Simulation summary

rhombohedral perovskite lanthanum gallate was studied in DFT-PBE, where its atomic volume equals 12.2 Å^3/atom. In the lab, LaGaO3 (R-3c) shows a volume of 11.91 Å³/atom (diffraction).
Within DFT-PBE, La3Co8B2Si4 (Fmmm) is found to have an atomic volume of 14.1 Å^3/atom.
Within optB88-vdW, ZrNb5N6 (Cmmm) (at 12 GPa) is found to have an atomic volume of 10.8 Å^3/atom.
chalcopyrite copper indium diselenide (+1.6% [110] uniaxial strain) was studied in DFT-PBEsol, where its atomic volume equals 24.2 Å^3/atom. Experimentally, unstrained CuInSe2 (I-42d) has a volume of 24.26 Å³/atom (diffraction).
InGaAsSb (P3m1) (-2.4% biaxial strain parallel to (0001)) was studied in MACE-MPA-0 (machine-learned potential), where its atomic volume equals 29.1 Å^3/atom.
Within DFT-PBEsol, CeRu2Si2 (I4/mmm) (-2% uniaxial strain along [100]) is found to have an atomic volume of 16.5 Å^3/atom. Experimentally, unstrained CeRu2Si2 (I4/mmm) has a volume of 17.15 Å³/atom (diffraction).
Within DFT-PBEsol, bcc gold is found to have an atomic volume of 17.0 Å^3/atom. When Au (Fm-3m) is measured, the volume is 16.96 Å³/atom (diffraction).
delafossite copper indium oxide was studied in WC, where its atomic volume equals 13.8 Å^3/atom. In the lab, it shows a volume of 13.60 Å³/atom (diffraction).
CuInW2O8 (C2/c) was studied in DFT-PBEsol, where its atomic volume equals 11.5 Å^3/atom. In experiments on it, the volume is 11.68 Å³/atom (diffraction).
Ba3Ti2O7 (Fmm2) was studied in MACE-MPA-0+D3(BJ) (machine-learned potential), where its atomic volume equals 14.5 Å^3/atom.
Within MACE-MPA-0 (machine-learned potential), KCrSe2 (R-3m) is found to have an atomic volume of 23.8 Å^3/atom.
manganese titanate-II was studied in rigid-ion Morse (force field), where its atomic volume equals 10.8 Å^3/atom. Measurements on MnTiO3 (R-3) find a volume of 10.89 Å³/atom (diffraction).
Within PET-OMat-S (machine-learned potential), YSc2AlN4 (C2/m) (-1% biaxial strain in the (100) plane) is found to have an atomic volume of 11.5 Å^3/atom.
Within DFT-PBE, In2GaAlN4 (P3m1) is found to have an atomic volume of 13.6 Å^3/atom.
Within MACE-MPA-0 (machine-learned potential), Fe3Pt4Ni5 (Pmmm) (-1.2% [001] uniaxial strain) is found to have an atomic volume of 12.9 Å^3/atom.
ScAlIn2N4 (P2/m) (+2% biaxial strain in the (001) plane) was studied in DFT-PBE, where its atomic volume equals 11.9 Å^3/atom.
ordered Mg0.5Zn0.5F2 (Cmmm) (+0.8% [010] uniaxial strain) was studied in PET-MAD-S 1.6 (machine-learned potential), where its atomic volume equals 11.2 Å^3/atom.
Sb4Ga3AlN8 (P3m1) was studied in DFT-PBEsol, where its atomic volume equals 15.0 Å^3/atom.
Within DFT-r2SCAN, NbMo2N3 (P-6m2) (+1% biaxial strain in the (10-10) plane) is found to have an atomic volume of 10.4 Å^3/atom.
Cd2Zn (P6_3/mmc) (at p = 6 GPa) was studied in DFT-PBE, where its atomic volume equals 18.7 Å^3/atom.
Within MACE-MPA-0 (machine-learned potential), CoNiCu2 (Pmm2) (+1% [100] uniaxial strain) is found to have an atomic volume of 11.4 Å^3/atom.
Within PBE+D3(BJ), ScSbSTe2 (R3m) is found to have an atomic volume of 26.5 Å^3/atom.
CdZnO2 (Cm) (+1% biaxial strain in the (001) plane) was studied in DFT-PBEsol, where its atomic volume equals 13.9 Å^3/atom.
Within DFT (LDA), Mg5S3Se2 (R3m) is found to have an atomic volume of 23.8 Å^3/atom.
Within DFT-PBEsol, Na3BaLuSe4 (P-43m) (+0.5% [001] uniaxial strain) is found to have an atomic volume of 32.6 Å^3/atom.
Hf2VCN2 (P3m1) was studied in PET-OMAD-S (machine-learned potential), where its atomic volume equals 10.6 Å^3/atom.
Cd2AsCl (P3m1) (at p = 1.5 GPa) was studied in DFT-PBE, where its atomic volume equals 29.4 Å^3/atom.
Hf3TaTi4Si8 (Pm) was studied in PET-OMat-S (machine-learned potential), where its atomic volume equals 15.8 Å^3/atom.
rock-salt PbSe (Fm-3m) (+1% biaxial strain in the (001) plane) was studied in PBE+rVV10L, where its atomic volume equals 30.0 Å^3/atom. In experiments on unstrained PbSe (Fm-3m), the volume is 28.45 Å³/atom (120 K, diffraction).
Within DFT-PBEsol, IrCuAl5 (Cm) is found to have an atomic volume of 14.9 Å^3/atom.
Within DFT-PBEsol, anti-Ruddlesden-Popper Ca4Sb2O is found to have an atomic volume of 24.9 Å^3/atom. Experiment gives it a volume of 25.53 Å³/atom (diffraction).
Within PET-OMat-S (machine-learned potential), IrCuAl (F-43m) is found to have an atomic volume of 15.3 Å^3/atom.